First-principles data

formula, symmetry, case, theory, result, experiment
HgUF6, P42/m, -, r2SCAN+U, formation energy -3.10 eV/atom, -
FeSbO₄, "P4̄2₁m, tetragonal", -, HSE, formation energy -1.55 eV/atom, -
LiNiI3, R3c, -, r²SCAN, net magnetic moment 0.00 μB/atom, -
MnTeO₃, "Pnma, orthorhombic", "double counting: following, kelvin: 600", PBEsol+DMFT at 600 K, "magnetic ions' share of the states at the poorer edge of the gap by DMFT, taken as 0 if there is no gap or a wide band sets it 3 %; mean lasting moment of the Mn atoms by DMFT 4.9 μB", -
Eu2CoGa7, Amm2, -, GGA-PBE, density 7.16 g/cm³; energy above competing phases 9 meV/atom; cohesive energy 3.17 eV/atom; states at Fermi level 0.70 per eV per atom, -
NdLiS₂, "Pm, monoclinic", -, r²SCAN, formation energy -1.99 eV/atom, -
chalcopyrite AlGaAs₂, "I4̄2d, tetragonal", -, r2SCANh, net magnetic moment 0.00 μB/atom, -
NaZnSb, P-6m2, -, HSEsol, volume 27.1 Å³/atom, NaZnSb (P4/nmm): volume = 24.61 Å³/atom (diffraction)
Ba2ZrGeO6, Fm-3m, -, DD-r2SCANH with spin-orbit coupling, excess of the least direct gap over the band gap by DD-r2SCANH 0.00 eV, -
CuMnF4, I4/mcm, compare: mixture, LDA against the same mixture, energy in LDA above the mixture of its competing phases -24 meV per atom, -
ErDyLi₂Se₄, "R3̄m, rhombohedral", -, r2SCAN+rVV10, density 6.08 g/cm³; energy above competing phases 0 meV/atom, -
YLiSiSe₄, "P2₁, monoclinic", -, an optimally tuned hybrid with spin-orbit coupling, computed band gap 3.56 eV, -
AlNi₂NaO₆, "C2/m, monoclinic", -, r2SCAN+rVV10, density 4.40 g/cm³; energy above competing phases 53 meV/atom; cohesive energy 4.88 eV/atom, -
Cs2SiF6, Fm-3m, -, r²SCAN, centre of the filled Cs p states -4.03 eV; height of the F p band's lower edge above the Cs p band's upper edge -1.54 eV, -
double perovskite MnCoY₂O₆, -, -, r2SCAN+U, largest atomic moment 2.73 μB; magnetisation 0.64 T; lead of parallel spins over the best other order 4 meV per magnetic atom, -
AlNiLiGe, "F4̄3m, cubic", -, r²SCAN, volume 12.5 Å³/atom, -
NiNbB₂, "Pnma, orthorhombic", spin-unpolarized, r²SCAN, computed band gap 0.00 eV, -
Mn₂CaSb₂, "P3̄m1, trigonal", -, r2SCAN+rVV10, computed band gap 0.37 eV, -
MnZn₄N₄F, "I4̄, tetragonal", -, r2SCAN+rVV10, net magnetic moment 0.20 μB/atom, -
Li2CuN, P63/mmc, -, r²SCAN, density 4.24 g/cm³; cohesive energy 3.08 eV/atom; states at Fermi level 0.089 per eV per atom, -
Be₃OsB₂, "Imm2, orthorhombic", -, r²SCAN, formation energy -0.21 eV/atom, -
Fe₃ZnO₄, "C2/c, monoclinic", -, r2SCAN+U, net magnetic moment 0.00 μB/atom, -
Pb2TiTcO6, Imm2, -, r²SCAN, largest atomic moment 1.18 μB; magnetisation 0.17 T; size of the spin polarisation at Fermi level 82 %; lead of parallel spins over the best other order 39 meV per magnetic atom, -
CaBa₂RbClF₆, "P4/mbm, tetragonal", -, "the learned potential PET-MAD, at its own relaxed structure and not DFT's", "volume in a learned potential, at its own relaxed structure 19.44 Å³ per atom; formation energy in a learned potential, at its own relaxed structures -3.731 eV per atom; energy above rivals in a learned potential, at its own relaxed structures 138 meV per atom", -